DFT results

Q: What does HSE06+D3 give for C26H16O2 [P21/c] (at 1 GPa)?
A: The computed minimum direct band gap is 2.523 eV.

Q: What does HSE06 give for β-bismuth niobate ((010)-plane biaxial strain: +1%, cell clamped out of plane)?
A: The computed minimum direct band gap is 3.924 eV.
Measurements on unstrained BiNbO4 (P-1) find a band gap of 3.36 eV (powder, diffuse reflectance).

Task: estimate the DD-PBE0 result for Ga2S2Te [No. 109] (biaxially strained by -3% in the (110) plane).
Answer: computed minimum direct band gap 2.955 eV

Q: What does HSE06 give for calcium hydride (CaH2) [No. 225]?
A: The computed minimum direct band gap is 4.192 eV, the 50th-percentile optical transition energy is 7.977 eV and the total energy with respect to the P63/mmc structure is -41.04 meV per atom.

Q: What does HSE06 give for Sr4Bi3SbO14 [C2/m] (on the lattice of Ca4Bi3SbO14)?
A: The computed minimum direct band gap is 2.328 eV.

Q: What does HSE06 give for RbHgTlCl6 [No. 149]?
A: The computed minimum direct band gap is 3.403 eV, the Voigt–Reuss–Hill shear modulus is 2.83 GPa, the VRH Young's modulus is 7.97 GPa, the stiffness matrix element C11 is 28.34 GPa, the stiffness matrix element C12 is 20.64 GPa and the stiffness matrix element C13 is 9.71 GPa.

Q: What does vdW-DF-cx give for Cs2KSnOF5 [I4mm]?
A: The computed minimum direct band gap is 3.034 eV.

Q: What does DD-r2SCANH give for xenon tetrafluoride (XeF4) [No. 87]?
A: The computed minimum direct band gap is 8.017 eV.

Task: estimate the PBEsol result for PAt3 [No. 148] (cell parameters taken from AsAt3).
Answer: computed minimum direct band gap 1.420 eV

Task: estimate the GW (G₀W₀@r2SCAN) result for Ba3Y2MoO9 [P-3m1].
Answer: computed minimum direct band gap 3.759 eV

Task: estimate the TPSSh result for CuInSnTeSe3 [No. 1] (+2.4% axial strain in the [010] direction).
Answer: computed minimum direct band gap 1.028 eV

Task: estimate the rev-vdW-DF2 result for Li2HfBr6 [No. 162].
Answer: computed minimum direct band gap 3.175 eV

Q: What does HSE06 give for C4H7BrINTe2 [No. 9] (at 9 GPa)?
A: The computed minimum direct band gap is 2.156 eV and the orientationally averaged effective hole mass (harmonic average) is 1.427 mₑ.

Q: What does RS-DDH give for Ag2TaNbO6 [R3]?
A: The computed minimum direct band gap is 3.584 eV.

Q: What does GLLB-SC give for Mg4Sn3GeAs8 [P1] (+1% uniaxial strain along [001])?
A: The computed minimum direct band gap is 1.471 eV.

Task: estimate the GW (G₀W₀@PBE) result for GeSiO4 [No. 109] (biaxially strained by -1.5% in the (001) plane).
Answer: computed minimum direct band gap 5.925 eV

Q: What does r²SCAN give for Pb3Hf2S7 [No. 139]?
A: The computed minimum direct band gap is 1.613 eV.

Task: estimate the r²SCAN result for LaTaO4 [Pbca] (+1.2% biaxial strain in the (001) plane).
Answer: computed minimum direct band gap 3.330 eV

Task: estimate the rev-vdW-DF2 result for InSeCl7 [No. 1] (at 4 GPa).
Answer: computed minimum direct band gap 2.567 eV

Q: What does DD-r2SCANH give for C14H6Mn2O6 [No. 2] (at 3 GPa)?
A: The computed minimum direct band gap is 5.322 eV.

Q: What does HSE06 give for BaZrPbO5 [No. 15] (biaxially strained by +0.5% in the (100) plane)?
A: The computed minimum direct band gap is 2.730 eV, the total energy per atom referenced to zero strain is 0.387 meV per atom and the mean in-plane stress σ∥ (positive = tensile) is 1.056 GPa.

Task: estimate the HSE06 result for Na2UF8 [I4/mmm] (+3.6% biaxial strain in the (001) plane).
Answer: computed minimum direct band gap 4.889 eV, orientationally averaged effective hole mass (harmonic average) 4.894 mₑ, total energy per atom referenced to zero strain 3.916 meV per atom and mean in-plane stress σ∥ (positive = tensile) 1.053 GPa

Q: What does HSE06+D3 give for C8H4N2S2 [No. 14] (at 6 GPa)?
A: The computed minimum direct band gap is 3.528 eV and the orientationally averaged effective hole mass (harmonic average) is 1.597 mₑ.

Task: estimate the HSE06 result for GeP4S7 [No. 164].
Answer: computed minimum direct band gap 0.526 eV and orientationally averaged effective hole mass (harmonic average) 0.442 mₑ

Task: estimate the M05 result for AgBaCoH6 [F-43m].
Answer: computed minimum direct band gap 4.818 eV

Task: estimate the HSE06 result for PbBeSSe [Cm].
Answer: computed minimum direct band gap 2.073 eV

Task: estimate the HSE06 result for LiTiRhPb [No. 216].
Answer: computed minimum direct band gap 2.000 eV, Voigt–Reuss–Hill shear modulus 50.66 GPa, VRH Young's modulus 135.0 GPa, stiffness matrix element C11 180.0 GPa, stiffness matrix element C12 111.1 GPa and stiffness matrix element C44 65.60 GPa

Q: What does B3LYP give for Li2CdSiTe4 [No. 121] (-2.25% strain along [001], no Poisson relaxation)?
A: The computed minimum direct band gap is 2.453 eV.

Q: What does SCAN0 give for LaScRh2Te2 [No. 115]?
A: The computed minimum direct band gap is 1.726 eV.

Task: estimate the AM05 result for Ga3Al5P7As [No. 160].
Answer: computed minimum direct band gap 1.766 eV

Task: estimate the TASK result for Sr2CoTaO6 [Fm-3m].
Answer: computed minimum direct band gap 1.463 eV

Q: What does HSE06+D3 give for TlGaSSe [No. 186] (+1.2% axial strain in the [11-20] direction)?
A: The computed minimum direct band gap is 0.920 eV, the total energy per atom referenced to zero strain is 0.771 meV per atom and the stress along the uniaxial loading direction (positive for tension) is 0.823 GPa.